DFT results

Ba3GeN (space group Pm-3m) (on the lattice of Ba3SnN) was studied in HISS, where its calculated electronic band gap equals 0.0 eV. Within DD-RSH-CAM, SrMg2Hf2O7 (space group I4/mmm) is found to have a calculated electronic band gap of 7.0 eV. AlBN2 (space group R3m) (uniaxial [0001] strain of +1.5%, laterally clamped) was studied in DFT (r2SCAN), where its energy relative to the unstrained structure equals 3.822 meV/atom and its uniaxial stress σ (positive in tension) equals 10.39 GPa. Within AM05, NiAgIn4 (space group P4/mmm) is found to have a mean density of states in a window of roughly ±0.2 eV centred on EF of 0.378 states/eV per atom. InGaPAs (space group R3m) (-4.5% biaxial strain in the (0001) plane) was studied in DFT (r2SCAN) (remark: without LO-TO splitting), where its highest phonon wavenumber at q = 0 (without LO–TO splitting) equals 377 cm^-1. W2Pt (space group I4/mcm) was studied in N12 (remark: without LO-TO splitting), where its highest phonon wavenumber at q = 0 (without LO–TO splitting) equals 277 cm^-1. Within DFT (PBEsol), Ca2WS5 (space group C2) is found to have a volume of 25 Å^3/atom. Within DFT (PBEsol), NbNi2 (space group Cmcm) is found to have a formation enthalpy of -0.3 eV/atom. Within DFT (PBEsol), Zr2ZnAl (space group Cmmm) (remark: without LO-TO splitting) is found to have a highest phonon wavenumber at q = 0 (without LO–TO splitting) of 321 cm^-1. Within HISS, Ti2CuAl3 (space group Cmmm) is found to have a calculated electronic band gap of 0.0 eV. Within hybrid DFT (HSE06), CrFeIr2 (space group I-4m2) is found to have a volume of 14 Å^3/atom. Within hybrid DFT (HSE06), SrMg2As2O8 (space group R-3) is found to have a CBM effective mass of 0.41 m₀. Within DFT-LDA, BaZnAsF (space group P4/nmm) (remark: doubtful: the k-mesh, or the interpolation on it, may be too coarse) is found to have a lowest zone-centre optic mode frequency (negative when imaginary) of -31.23 cm^-1. Within optB86b-vdW, MoVS2Se2 (space group P3m1) (at 1 GPa) is found to have a calculated electronic band gap of 0.0 eV. LiCuF2 (space group R-3m) was studied in RPA@r2SCAN, where its formation enthalpy equals -2.2 eV/atom. Within HISS+SOC, Cu2SiS3 (space group Imm2) is found to have a calculated electronic band gap of 1.7 eV. Experiment gives Cu2SiS3 (Cc) a band gap of 2.56 eV (powder). dolomite-type SrMgC2O6 (under biaxial strain of +2% in the (0001) plane, other dimensions fixed) was studied in r2SCAN+D3(BJ), where its lowest zone-centre optic mode frequency (negative when imaginary) equals 91.77 cm^-1, its mean high-frequency relative permittivity equals 2.596, its direction-averaged n(0) equals 1.611 and its birefringence Δn (ne − no) equals -0.171. Within RPA@r2SCAN, LiSrP (space group P4/nmm) is found to have a formation enthalpy of -1.1 eV/atom. Within rev-vdW-DF2, InGaBAlAs4 (space group Pm) (remark: doubtful: it includes the strain energy of another functional's geometry) is found to have a formation enthalpy of -0.1 eV/atom. Within DFT (r2SCAN), germanium disulphide (GeS2) (space group P3121) (under biaxial strain of +1.5% in the (0001) plane, other dimensions fixed) (remark: without LO-TO splitting) is found to have a highest phonon wavenumber at q = 0 (without LO–TO splitting) of 404 cm^-1. Ca3In2Ge (space group Cmmm) was studied in rev-vdW-DF2, where its volume equals 27 Å^3/atom. Sn2GeSi5 (space group P-42m) was studied in HISS, where its volume equals 23 Å^3/atom. Within rev-vdW-DF2, Au5Al (space group P-62m) is found to have a calculated electronic band gap of 0.0 eV. BaFeCoP2 (space group I-4m2) was studied in DFT (PBEsol), where its volume equals 17 Å^3/atom.